DFT results

- Mg2La3Sn [Cmmm], uniaxial [010] strain of -1.2%: hybrid DFT (HSE06) N(E) within ~0.2 eV of EF 0.711 states/eV per atom
- KNdO2 [R-3m], (10-10) biaxial strain, ε = +1%: PBEsol+SOC N(E) within ~0.2 eV of EF 1.165 states/eV per atom, largest single-site spin moment (m_max) 2.806 μ_B, maximum absolute m_orb over all atomic sites 1.948 μ_B
- Zn7Se5Te2 [R3m]: Stillinger-Weber (force field) GH 32.15 GPa, Young's modulus (Voigt–Reuss–Hill average) 84.62 GPa, c11 141.7 GPa, c12 64.09 GPa, c13 46.08 GPa, c33 105.7 GPa
- Ag2CuAsSe4 [Aem2]: DFT (LDA) N(E) within ~0.4 eV of EF 0.527 states/eV per atom
- Si6C5Sn [P3m1], at 1.5 GPa: v2-sregTM N(E) within ~0.4 eV of EF 0.239 states/eV per atom
- high-pressure clinoenstatite (magnesium metasilicate) [C2/c]: TASK (remark: doubtful) directionally averaged hole effective mass (harmonic mean) 2.758 mₑ
- TiSnPt2S8 [P2/m]: DFT (LDA) (remark: doubtful: it relaxed to a cell whose proportions differ from the given one's by over 8%) enthalpy of formation -0.82 eV per atom
- FeCo2Rh [Pmm2]: DFT (PBEsol) (remark: not the ground state) magnetization M 1.48 μ_B/atom
- brownmillerite barium indate, (001) biaxial strain, ε = +1%: DFT (r2SCAN) volume 17.3 Å3/atom [observed: unstrained Ba2In2O5 (Ima2): volume = 16.97 Å³/atom (diffraction)]
- Ir2CuAl [P4/mmm]: vdW-DF-C09 lowest zone-center optical phonon frequency (negative if imaginary) 77.11 cm^-1
- SnGeS2Se2 [Cm], (100) biaxial strain, ε = +1%: rev-vdW-DF2 volume 23.2 Å3/atom
- scheelite-type barium molybdate [I41/a]: B3PW91 theoretical VBM–CBM gap 6.01 eV [observed: band gap = 4.43 eV (Urbach fit of absorption edge)]
- Hf2Co [I4/mcm]: DFT (LDA) (remark: doubtful: it includes the strain energy of another functional's geometry) enthalpy of formation -0.34 eV per atom
- Ga5P3As2 [C2]: HSEsol photon energy at which the absorption coefficient reaches 10 μm⁻¹ 2.972 eV, reflectivity at 589 nm 31.51 %, refractive index at a wavelength of 589 nm 3.559, 589 nm extinction coefficient 0.028, refractive index at a wavelength of 193 nm 2.006, 193 nm extinction coefficient 2.899
- Ga2GeSe5 [Cmcm]: SevenNet-l3i5 (machine-learned potential) volume 29.4 Å3/atom
- Ga3Al2PSb4 [R3m]: MACE-MPA-0 (machine-learned potential) enthalpy of formation -0.18 eV per atom
- SnGeSc4S8 [R3m], on the lattice of SnGeSc4Se8: DFT (LDA) directionally averaged hole effective mass (harmonic mean) 1.245 mₑ
- KGdSSe [R3m]: DFT (r2SCAN) directionally averaged hole effective mass (harmonic mean) 0.494 mₑ, GH 27.32 GPa, Young's modulus (Voigt–Reuss–Hill average) 66.94 GPa, c11 85.20 GPa, c12 21.11 GPa, c13 21.89 GPa
- Cr2NbVO8 [Pmmm]: BLYP magnetization M 0.50 μ_B/atom
- AgPS [Pnma], [010], [100] shear strain component = +3%: DFT (PBEsol) N(E) within ~0.4 eV of EF 0.070 states/eV per atom, strain energy per atom 0.403 meV atom⁻¹, shear stress 0.220 GPa
- Hg2Be3Se5 [R3m]: SevenNet-0 (machine-learned potential) c44 10.74 GPa, Poisson's ratio (Hill) 0.368, polycrystalline longitudinal sound velocity 3.653 km/s, polycrystalline shear wave velocity 1.671 km/s, Debye temperature from elastic constants 199.2 K
- C26H12S8 [P-1]: r2SCAN+D3(BJ) (remark: doubtful) electron band mass 3.07 mₑ
- TaPt2Ni [I4/mmm], uniaxial ε_[001] = +3%, ε⊥ = 0: DFT (r2SCAN) (remark: doubtful) strain energy per atom 15.77 meV atom⁻¹
- 2H-strontium nickelate, under an applied pressure of 9 GPa: GW (G0W0 from HSE06) (remark: doubtful: the differences between the cells may be largely numerical noise or rounding) theoretical VBM–CBM gap 3.72 eV
- CaMnCl6 [R-3]: DFT (PBEsol) (remark: doubtful) electron band mass 2.58 mₑ
- TiIr2 [Cmcm]: DFT (PBEsol) enthalpy of formation -0.58 eV per atom
- LiCrSe2 [P-3m1]: DFT (PBEsol) theoretical VBM–CBM gap 0.63 eV
- dinickel trioxide (Ni2O3) [Cmcm]: DFT (r2SCAN) magnetization M 0.40 μ_B/atom
- CoPt2Ni3GeSi5 [Pmm2]: r2SCAN-L theoretical VBM–CBM gap 0.00 eV
- CsScH2P2O8 [P21/c], uniaxial [100] strain of +1.5%: r2SCAN+D3(BJ) lowest zone-center optical phonon frequency (negative if imaginary) 37.40 cm^-1, mean electronic dielectric constant ε∞ 2.739, orientationally averaged refractive index in the long-wavelength limit 1.655
- NpSn3 [P4/mmm]: hybrid DFT (HSE06) magnetization M 0.00 μ_B/atom
- Ge2MgS2Te [P-3m1]: hybrid DFT (HSE06) (remark: doubtful: it includes the strain energy of another functional's geometry) enthalpy of formation -0.48 eV per atom